First-principles data

With SOGGA, we obtain for the Ti2CoZn(110) surface [P4/mmm, No. 123] (8.5 Å slab) a net moment of 0.16 μB/atom.
Calculations on SnSTe [Imma, No. 74] with SCAN+rVV10 (remark: doubtful: it includes the strain energy of another functional's geometry) yield an energy of formation of -0.25 eV/atom.
With MS-PBEl, we obtain for a Se_i⁰ center in Pt4SSe5Te2 [P1, No. 1] (24-atom supercell) a density of states within about 0.4 eV of the Fermi level of 0.273 states/eV per atom.
Calculations on Mo3GaB3 [Imm2, No. 44] with SevenNet-0 (machine-learned potential) yield a bulk modulus of 218 GPa.
With MVS, we obtain for a Te_Bi center in Rb2KAu3Bi2 [R-3m, No. 166] (1 in every 8 substituted) (remark: doubtful) a net spin moment of the cell of 0.247 μB and a largest spin moment on one atom of 0.020 μB.
Calculations on the Ti3WRu2(110) surface [P4/mmm, No. 123] (4.3 Å slab) with DFT-PBEsol yield a density of states within about 0.2 eV of the Fermi level of 1.066 states/eV per atom.
With r2SCAN+SOC, we obtain for a Cu_i⁰ center in MgTe [P4_2/mnm, No. 136] (Mg-rich limit, 32-atom supercell) (remark: doubtful: it includes the strain energy of another functional's geometry) a defect formation energy of 2.51 eV.
With DFT-r2SCAN, we obtain for the Pb2CdSe2Te(010) surface [Immm, No. 71] (12.1 Å slab) an electron affinity of 3.91 eV.
Calculations on Re substituting for Sn in La2Sn2O7 [Fd-3m] (substituted fraction x = 1/8) with DFT-r2SCAN yield a net spin moment of the cell of 3 μB.
Calculations on the Ag4Cu(100) surface [Cmcm, No. 63] (5.9 Å slab) with HSEsol yield a density of states within about 0.2 eV of the Fermi level of 0.279 states/eV per atom.
With DFT-PBEsol, we obtain for a Sn_Zr⁰ center (13-fold site) in Zr2Ni3Sn2 [R3m, No. 160] (28-atom supercell) a density of states within about 0.4 eV of the Fermi level of 0.520 states/eV per atom.
Calculations on a Ru_Sc center in rock salt ScN (1 in every 16 substituted) with LDA (VWN) yield a net spin moment of the cell of 1 μB and a largest spin moment on one atom of 0.510 μB.
With PET-OMat-S (machine-learned potential), we obtain for PuTa2Rh9 [P-3m1] a bulk modulus of 245 GPa.
With DFT-HSE06, we obtain for Hf substituting for Ti (next to 6 Ga and 6 Ti) in Ti2Ga [Cmcm] (12.5% Hf) a density of states within about 0.4 eV of the Fermi level of 0.553 states/eV per atom.
Calculations on Y3Pt2AgIn3 [P-62m, No. 189] with MACE-MPA-0 (machine-learned potential) yield a bulk modulus of 88 GPa.
With DFT-PBEsol, we obtain for ZrVMoGa4 [I-4m2, No. 119] a density of states within about 0.4 eV of the Fermi level of 0.525 states/eV per atom, a shear modulus (Hill average) of 90.65 GPa, a Young's modulus (Hill average) of 227.9 GPa, a highest zone-centre vibration of the computed cell of 303.0 cm⁻¹, an energy of mixing from ZrV2Ga4 and ZrMo2Ga4 in the I4/mmm structure of -11.87 meV/atom and a Poisson's ratio (Hill average) of 0.257.
Calculations on K2SrZn2S4 [C2/m] with r2SCAN+D3(BJ)-ATM yield a mean electron mass of 0.31 m_e.
Calculations on Fe substituting for Ga (site 2 of 3) in InGa5PAs5 [P2] (1 in 10) with DFT-HSE06 (remark: doubtful: the run may have ended in a false, metastable or unconverged electronic or spin state) yield a calculated widest gap near the Fermi level of 0.755 eV, a calculated gap between filled and empty levels of 0.000 eV, a net spin moment of the cell of 3 μB and a largest spin moment on one atom of 3.280 μB.
With DFT-HSE06, we obtain for WCo2Ni [I-4m2, No. 119] a density of states within about 0.2 eV of the Fermi level of 0.433 states/eV per atom, a spin polarisation near the Fermi level of 40.09 % and a largest spin moment on one atom of 1.942 μB.
Calculations on InGeI3 [Cmcm] with MACE-MPA-0 (machine-learned potential) yield a lowest optical phonon at the zone centre (negative if imaginary) of -37.06 cm⁻¹.
Calculations on Cu substituting for Pt (next to 4 Co and 8 Fe) in Fe4CoPt3 [C2/m] (1 in 12) with DFT-HSE06 (remark: doubtful: the cells may differ in a second way, such as a distortion that only some of them made, so their differences needn't come from the stated change) yield a substitution energy of 0.58 eV.
With N12-SX, we obtain for the Sr3CoC3N3(0001) surface [P6_3/m, No. 176] (5.3 Å slab) a calculated band gap of 0.82 eV.
Calculations on CoRuPt2Ni6Al6 [Imm2, No. 44] with DFT-HSE06 yield a calculated band gap of 0.00 eV.
With SevenNet-0 (machine-learned potential), we obtain for SiO2 [P1, No. 1] a volume of 17.5 Å³/atom. Measurements on it find a volume of 14.74 Å³/atom (diffraction).
With DFT-r2SCAN, we obtain for a Ge_Al center (site 1 of 2) in RhNiAl2 [P4/mmm, No. 123] (1 in every 12 substituted) a density of states within about 0.4 eV of the Fermi level of 0.477 states/eV per atom.
Calculations on a V_O⁰ center (site 2 of 4) in MgZrNb2O8 [C2, No. 5] (vs. pure elements, 24 atoms/cell) with r2SCAN+rVV10 yield a defect formation energy of 5.68 eV.
Calculations on ScMnSi [P4/nmm, No. 129] with DFT-PBEsol yield a density of states within about 0.2 eV of the Fermi level of 0.793 states/eV per atom, a spin polarisation near the Fermi level of -18.18 %, a shear modulus (Hill average) of 62.55 GPa, a Young's modulus (Hill average) of 159.9 GPa, an elastic constant C11 of 162.4 GPa and an elastic constant C12 of 115.0 GPa.
Calculations on the Fe2Co2PtNi(10-10) surface [P-3m1, No. 164] (14.0 Å slab) with DFT-r2SCAN (remark: doubtful: it includes the strain energy of another functional's geometry) yield a surface energy of 2.27 J/m2.
Calculations on a V_Ga⁰ center in SrGa2S2Se2 [Cccm, No. 66] (42-atom supercell) with MS1 yield a net spin moment of the cell of 1 μB and a largest spin moment on one atom of 0.311 μB.
With HISS, we obtain for a (001) film of MgAs2 (about 8 Å thick, with P for the outermost As) an electron affinity of 3.30 eV.
With DFT-r2SCAN, we obtain for a (010) thin film of Sc3RhGaAl2Sn2 (~12 Å thick ({10-10} of the parent hexagonal lattice), outermost Sc replaced by Mg) a calculated band gap of 0.00 eV.
With DFT-r2SCAN, we obtain for a V_K⁰ center in KAg2SbSe4 [I-42m, No. 121] (vs. pure elements, 32 atoms/cell) a defect formation energy of 3.40 eV.